Cs2Ta2TeSSe4 (P1) was studied in HSE06, where its average volume per atom equals 32.9 Å³ per atom.

Within r2SCAN-L, γ-TiCu (P4/nmm) is found to have an average volume per atom of 14.3 Å³ per atom. Measurements on TiCu (P4/nmm) find a volume of 14.22 Å³/atom (diffraction).

Within HSE06, CGe3Si (Imm2) is found to have an average volume per atom of 17.5 Å³ per atom.

B3 zinc monoxide was studied in PET-OMat-S (machine-learned potential), where its average volume per atom equals 12.4 Å³ per atom. Experiment gives ZnO (P63mc) a volume of 11.90 Å³/atom (298 K, diffraction).

stannite copper cadmium tin selenide (I-42m) (under biaxial strain of -3.6% in the (100) plane) was studied in LDA, where its average volume per atom equals 22.9 Å³ per atom. In the lab, unstrained Cu2CdSnSe4 (I-42m) shows a volume of 24.26 Å³/atom (diffraction).

AlBNP (P3m1) (under biaxial strain of -0.75% in the (0001) plane) was studied in r2SCAN, where its average volume per atom equals 11.3 Å³ per atom.

Within PET-OMAD-S (machine-learned potential), BaCaAuP (F-43m) is found to have an average volume per atom of 25.7 Å³ per atom.

Within HSE06, Lu6In3PN2 (C2/m) is found to have an average volume per atom of 21.2 Å³ per atom.